Calculations on In4Sb3N [No. 215] with TPSS yield a cell volume per atom of 29.7 A^3/atom.
With SevenNet-0 (machine-learned potential), we obtain for NaCrSe2 [No. 166] a cell volume per atom of 21.1 A^3/atom. As measured, NaCrSe2 (R-3m) has a volume of 20.50 Å³/atom (300 K, diffraction).
Calculations on Cu3Se2 [P-421m] with GGA-PBEsol yield a cell volume per atom of 17.0 A^3/atom. Measurements on it find a volume of 17.54 Å³/atom (diffraction).
Calculations on TaW3Si3Ge [Pmm2] with PET-MAD-S 1.6 (machine-learned potential) yield a cell volume per atom of 15.0 A^3/atom.
Calculations on orthorhombic lanthanum lutetium oxide with PET-OMat-S (machine-learned potential) yield a cell volume per atom of 14.7 A^3/atom.
With r²SCAN, we obtain for In2Al2P3Sb [No. 38] a cell volume per atom of 25.1 A^3/atom.
With MACE-MPA-0 (machine-learned potential), we obtain for Cs4SnPb3Cl12 [No. 229] a cell volume per atom of 37.5 A^3/atom.
With PET-OMAD-S (machine-learned potential), we obtain for In2GaAlP4 [No. 6] a cell volume per atom of 22.8 A^3/atom.
Calculations on Ti2Ga [No. 194] with GGA-PBEsol yield a cell volume per atom of 15.6 A^3/atom. Experiment gives it a volume of 16.15 Å³/atom (diffraction).
With PET-OMAD-S+D3(BJ) (machine-learned potential), we obtain for Ga4ScAlAs6 [No. 8] a cell volume per atom of 22.9 A^3/atom.
With GGA-PBEsol, we obtain for GaAl2P3 [No. 119] a cell volume per atom of 20.3 A^3/atom.
Calculations on ordered Bi2S0.5Se2.5 [No. 6] with PBE+D3(BJ) yield a cell volume per atom of 27.8 A^3/atom.